DFT results

orthorhombic TlCuHfTe3 (Pnma)
functional: r²SCAN+rVV10
G: 21 GPa
Young's modulus: 53 GPa

TaCo3 (P63/mmc)
functional: DFT-r2SCAN
G: 106 GPa
Young's modulus: 272 GPa

Cu3Cd2Zn (P63/mmc)
functional: DFT-r2SCAN
G: 49 GPa
Young's modulus: 128 GPa

RaNiO3 (P63/mmc)
functional: DFT-r2SCAN
G: 34 GPa
Young's modulus: 90 GPa

monoclinic Bi4As4O11S (Pc)
functional: r²SCAN+D4
G: 26 GPa
Young's modulus: 62 GPa

triclinic Cs2TlGe3F9 (P1)
functional: DFT-r2SCAN
G: 6 GPa
Young's modulus: 16 GPa

NaMo3N4 (R3m)
functional: DFT-PBEsol
G: 132 GPa
Young's modulus: 333 GPa

rhombohedral AlSiS (R-3m)
functional: r²SCAN+rVV10
G: 27 GPa
Young's modulus: 66 GPa

cubic Ge3P4 (P-43m)
functional: DFT-r2SCAN
G: 48 GPa
Young's modulus: 116 GPa

InPo (Pm-3m)
functional: r²SCAN+rVV10
G: 6 GPa
Young's modulus: 17 GPa

trigonal Bi7Te10I (P3m1)
functional: r²SCAN+rVV10
G: 17 GPa
Young's modulus: 41 GPa

hexagonal VPd3 (P6_3/mmc)
functional: DFT-r2SCAN
G: 61 GPa
Young's modulus: 166 GPa
expt.: VPd3 (I4/mmm): shear modulus 75.5 GPa (ultrasonic sound velocities at 10 MHz)